Crystal & Space group & Case & measured & Functional & Remark & Result \\
\hline
monoclinic PbSeSr₄Te₄ & Cm, No. 8 & - & - & SevenNet-l3i5 (machine-learned potential) & - & volume 36.5 Å³ per atom \\
rhombohedral BaPd₂Si & R3̄m, No. 166 & fixed BaPd₂Ga cell & - & HSEsol & - & density of states within about 0.2 eV of the Fermi level 0.501 states/eV per atom; mean Fermi velocity 6.529 10⁵ m/s \\
tetragonal CuLa₂LiO₂S₂ & P4̄m2, No. 115 & - & - & SevenNet-0 (machine-learned potential) & without LO-TO splitting & highest zone-center phonon frequency 495 cm⁻¹ \\
BaCu4As2 & Cmmm & - & BaCu4As2 (R-3m): volume 18.09 Å³/atom (diffraction) & DFT-PBEsol & - & volume 17.7 Å³ per atom \\